DFT (PBEsol) predicts that HfTi3Mo2Pt2 (space group I4mm, tetragonal) (+2.4% biaxial strain in the (110) plane) has an average volume per atom of 16.2 Å3/atom.
PET-OMat-S+D3(BJ) (machine-learned potential) gives Be2CdHgS4 (space group I-4, tetragonal) a bulk modulus of 76 GPa.
DFT-LDA predicts that In4AlN2Sb3 (space group R3m, rhombohedral) (remark: doubtful: it includes the strain energy of another functional's geometry) has a formation energy of 0.11 eV per atom.
HSE06 hybrid DFT predicts that Al5NP3As (space group R3m) (on the lattice of Ga5NP3As) has a theoretical energy gap of 0.73 eV.
HSE06 hybrid DFT predicts that CdZn3S2Se2 (space group Cmm2, orthorhombic) has a theoretical energy gap of 2.36 eV.
r2SCAN+D4 gives Li2InAlSe4 (space group I-4, tetragonal) a formation energy of -1.15 eV per atom.
GW (G0W0@LDA) gives AgAlS2 (space group P6_3/mmc, hexagonal) a theoretical energy gap of 2.85 eV. As measured, AgAlS2 (I-42d) has a band gap of 3.13 eV (single crystal, room-temperature gap).
MS0 predicts that NiAu2In (space group P4/mmm, tetragonal) has a formation energy of -0.10 eV per atom.
PBEsol+DMFT gives Ta2NbWRu2 (space group Cmmm, orthorhombic) a largest local d moment surviving at long times in the paramagnet of 0.118 Bohr magnetons, a max. instantaneous d moment of 1.711 Bohr magnetons and a mass enhancement m*/m of 1.107.
HSE06 hybrid DFT predicts that SnSeS4 (space group P2/m, monoclinic) (at 8 GPa) has a theoretical energy gap of 1.29 eV.
WC predicts that Ga3Al3N5As (space group P3m1, trigonal) has a density of states within about 0.4 eV of the Fermi energy of 0.129 states/eV per atom.
TPSS predicts that LaAlSeS (space group Pm) (remark: doubtful) has a hole conductivity effective mass (directional harmonic mean) of 0.537 m0.
DFT (PBEsol) gives Ba2MgCd3Ge4 (space group C222, orthorhombic) a polycrystalline longitudinal sound velocity of 3.724 km s⁻¹, a transverse wave speed c_T in a polycrystalline solid of 2.060 km s⁻¹ and a θ_D from elastic constants of 236.4 K.
GFN1-xTB (tight binding) gives cubic InP (space group F-43m, cubic) (+3.6% shear strain between [001] and [110]) a minimum optical phonon frequency ω_min at the Γ point (imaginary modes negative) of 329.0 cm^-1.
HISS predicts that Pb2CdSnTe4 (space group R3m, rhombohedral) (+1% uniaxial strain along [0001]) has a theoretical energy gap of 0.72 eV.
r2SCAN+D3(BJ) gives MoSSe (space group Cm, monoclinic) (+1.5% biaxial strain in the (100) plane) a total energy per atom referenced to zero strain of 6.655 meV per atom and a mean biaxial stress (tension positive) of 3.630 GPa.